When K2Zn3H8 [P21/c, #14] is calculated with DD-r2SCANH with spin-orbit coupling, the smallest vertical gap relative to the band gap E_g, both from DD-r2SCANH is 0.00 eV.
When ScRhGe [Pnma, #62] (temperature: 1600) is calculated with PET-MAD, the maximum minus minimum axial CTE (300–1600 K, uMLIP MD) is 8.7 ppm/K.
When MnRuIrSn [F-43m, #216] is calculated with r²SCAN, the shear modulus G is 95 GPa and the Young's modulus is 248 GPa.
We ran r²SCAN on TlAgO2 [R-3m, #166] and found that its shear modulus G is 18 GPa and its Young's modulus is 50 GPa.
Experiment gives LiTaO3 (R3c) a volume of 10.57 Å³/atom (293 K, diffraction). We ran r²SCAN on LiTaO3 [P-1, #2] and found that its volume is 11.6 Å³ per atom.
We ran band alignment (HSE06, as a correction to r2SCAN) on the (010) surface plane of M-fergusonite DyTaO4 (against: InP) (remark: 4f levels left out) and found that its barrier height for electron injection from InP (HSE06) is 1.30 eV, its HSE06 VBO for holes coming from InP is 3.06 eV and its limiting energy barrier from InP at the lowest-energy facet with the HSE06 hybrid functional is 1.30 eV.
When Na3MgP2O6N [C2221] is calculated with r2SCAN+rVV10, the volume is 11.9 Å³ per atom.
When Mg3Pt3Au2B [P-62m] is calculated with r²SCAN, the total magnetic moment per atom is 0.00 μB/atom.